Calculated properties

With DFT (PBEsol), we obtain for ferroelectric orthorhombic ZrO2 (biaxial ε_∥ = -1%, (010) plane) a V/N of 11.1 Å³/atom. Measurements on unstrained ZrO2 (Pca21) find a volume of 11.28 Å³/atom (diffraction).
With SG4, we obtain for Al1 Nb1 (P-6m2) a V/N of 16.9 Å³/atom.
With rigid-ion Morse (force field), we obtain for Ba2 O6 Ti1 Zr1 (Fm-3m) a V/N of 13.7 Å³/atom.
With PET-OMat-S (machine-learned potential), we obtain for HfNb2N (P4/nmm) a V/N of 15.3 Å³/atom.
With GFN1-xTB (tight binding), we obtain for Al3 As1 In1 N1 P2 (Pm) a V/N of 19.9 Å³/atom.
Calculations on La1 Sc1 Se2 (P4/mmm) with DFT (PBEsol) yield a V/N of 24.1 Å³/atom.
With DFT (PBEsol), we obtain for AgCuCdSnSeS3 (P1) (+3% biaxial strain in the (010) plane) a V/N of 23.4 Å³/atom.
Calculations on Au1 Hf4 Ir1 (P4/mmm) with DFT (PBEsol) yield a V/N of 19.1 Å³/atom.
Calculations on B2 Nb1 O6 Rb1 (R-3) with DFT (PBEsol) yield a V/N of 13.2 Å³/atom. In experiments on B2 Nb1 O6 Rb1 (Pc), the volume is 13.71 Å³/atom (diffraction).
With DFT (PBEsol), we obtain for As1 Ni1 Ti1 (P63/mmc) a V/N of 13.6 Å³/atom.
Calculations on Fe1 Pd5 (P-62m) with DFT (r2SCAN) yield a V/N of 14.6 Å³/atom.
Calculations on Pb2 S1 Se2 Sn2 Te1 (Pmm2) with SCAN yield a V/N of 29.3 Å³/atom.
With hybrid DFT (HSE06), we obtain for As1 Co4 S4 Sb3 (P1) a V/N of 15.9 Å³/atom.
With rVV10, we obtain for O2 W1 (R3m) a V/N of 11.7 Å³/atom. When O2 W1 (P21/c) is measured, the volume is 11.09 Å³/atom (diffraction).
With DFT (PBEsol), we obtain for Ti3Pt (P63/mmc) a V/N of 15.7 Å³/atom. When Ti3Pt (Pm-3n) is measured, the volume is 15.91 Å³/atom (diffraction).
Calculations on As1 P1 Pd1 Rb2 (P21/m) with DFT (PBEsol) yield a V/N of 28.9 Å³/atom.
Calculations on B8 BaO (initial structure: P63/mmc) with BLYP yield a V/N of 22.2 Å³/atom.
With DFT-LDA, we obtain for O4 Sn3 Zn1 (Amm2) a V/N of 16.7 Å³/atom.
With DFT (r2SCAN), we obtain for Ge1 O4 Ti1 (Cc) (biaxial ε_∥ = +1%, (100) plane) a V/N of 20.6 Å³/atom.
Calculations on Ba2Sr3Pd (Immm) with hybrid DFT (HSE06) yield a V/N of 51.9 Å³/atom.
With DFT (PBEsol), we obtain for Hg4 Se2 Te3 Zn1 (R3m) a V/N of 30.9 Å³/atom.
Calculations on N2 W1 (P-6m2) with DFT (r2SCAN) yield a V/N of 9.5 Å³/atom. When N2 W1 (R-3m) is measured, the volume is 13.18 Å³/atom (diffraction).
Calculations on As2 Ga5 N3 (R3m) with vdW-DF-cx yield a V/N of 16.0 Å³/atom.
Calculations on ordered Mo0.5W0.5Se2 (P-6m2) with r2SCAN+D3(BJ) yield a V/N of 20.5 Å³/atom.